DFT results

the (100) Cu₂InAlTe₄ surface (space group I4̄) (12.2 Å film) was studied in PBEsol+D3(BJ), where its electron affinity (EA) equals 3.58 eV. Within SevenNet-l3i5 (machine-learned potential), TaZn3 (space group P-6m2) is found to have an average volume per atom of 15.9 Å3/atom. the (100) Ta₄Cr surface (space group I4/m) (3.6 Å film) was studied in DFT-PBEsol, where its specific surface energy equals 2.94 J/m². Within AM05, Cs₄RhO₄ (space group C2/m) is found to have a highest spin moment of any atom of 1.489 Bohr magnetons. Within HISS, the (100) surface of MnCo5Ga2 (space group I4/mmm) (10.0 Å film) is found to have a net magnetization of 1.58 μB per atom. Within DFT (LDA), the Ir_{Zr} defect in AlB2-type ZrB₂ (1 in 8) is found to have a ΔE_sub of 5.05 eV. the (110) Mn₂As surface (space group F4̄3m) (5.8 Å film) was studied in mBEEF (remark: doubtful: it includes the strain energy of another functional's geometry), where its specific surface energy equals 1.03 J/m². Within PET-OMat-S (machine-learned potential), Rb₂ZrSb₂ (space group Ibam) is found to have a G_VRH of 5.71 GPa, a modulus of elasticity (Hill average) of 15.18 GPa, a maximum zone-centre vibrational frequency of the computational cell of 234.2 1/cm, a Poisson's ratio (Hill) of 0.330, a longitudinal wave speed cL in a polycrystal of 2.449 km/s and a shear sound speed (polycrystalline) of 1.234 km/s. W₂CoNi (space group C2/m) was studied in DFT-PBEsol, where its electronic density of states near the Fermi level (within about 0.2 eV) equals 1.047 states/eV per atom, its average Fermi velocity equals 3.350 10⁵ m/s, its G_VRH equals 71.41 GPa, its modulus of elasticity (Hill average) equals 197.2 GPa, its Poisson's ratio (Hill) equals 0.381 and its longitudinal wave speed cL in a polycrystal equals 4.930 km/s. Within MS-B86bl, PdNi₃B₂ (space group Fmm2) is found to have a calculated energy band gap of 0.00 eV. the (101̄0) MgPb₃S₄ surface (space group R3̄m) (5.8 Å film) was studied in DFT-HSE06, where its calculated energy band gap equals 0.93 eV. Within PBEsol+DMFT, the (001) Fe₂Pd₈Al surface (space group C2/m) (5.8 Å film) is found to have a calculated energy band gap of 0.00 eV. The Te_{As} defect in Rb₄PtAs₂ (space group R3̄m) (1 in 8) was studied in DFT-HSE06, where its ΔE_sub equals -1.57 eV. Within DFT-r2SCAN, the (100) IrPt₄Pd₃ surface (space group I4/mmm) (9.7 Å film) is found to have an avg. NN distance rNN of 2.704 Å, a slab thickness between the outermost nuclei of 7.892 Å and a separation of the closest pair of atoms of 2.661 Å. Within DFT-HSE06, the (101̄0) Ti₂Al surface (space group P6₃/mmc) (3.9 Å film) is found to have a vacuum work function of 4.01 eV. V₅Co (space group Cmmm) was studied in DFT-PBEsol, where its average volume per atom equals 12.3 Å3/atom. Within r²SCAN+rVV10, the Fe_{Sb} defect (3-fold site) in Sb₂AsS₂ (space group C2/m) (1 in 12) is found to have a ΔE_sub of 1.68 eV. SrPt₂CuSi₂ (space group P3̄m1) was studied in DFT-r2SCAN, where its electronic density of states near the Fermi level (within about 0.2 eV) equals 0.328 states/eV per atom. Within optPBE-vdW, the (001) UTcC₂ surface (space group Pnma) (11.0 Å film) (remark: doubtful: it includes the strain energy of another functional's geometry) is found to have a specific surface energy of 2.76 J/m². Al substituting for Pt in Y2PtAg (space group P4/mmm) (1 in 8) was studied in DFT-PBEsol, where its electronic density of states near the Fermi level (within about 0.4 eV) equals 0.679 states/eV per atom. Within DFT-HSE06, CeCu₂Si₂ (space group I4/mmm) is found to have a calculated energy band gap of 0.00 eV. When it is measured, the band gap is 0 eV (a metal, no gap). Within DFT-HSE06, Zn substituting for Cu in CuCNS (space group P63mc) (1 in 8) is found to have a calculated max. energy gap near EF of 2.180 eV and a calculated E_LUMO − E_HOMO of 0.000 eV. In experiments on undoped CuCNS (P63mc), the band gap is 3.6 eV. Within DFT-r2SCAN, La₂Ni₃AgSi₄ (space group P4̄m2) is found to have a cell length a of 4.141 Å and a length of lattice vector c of 9.867 Å. Within DFT-r2SCAN, Ni₇RhAl₈ (space group Cmmm) (middle pair) is found to have an electronic density of states near the Fermi level (within about 0.4 eV) of 0.438 states/eV per atom and a pair interaction energy (negative = attractive) of 0.006 eV.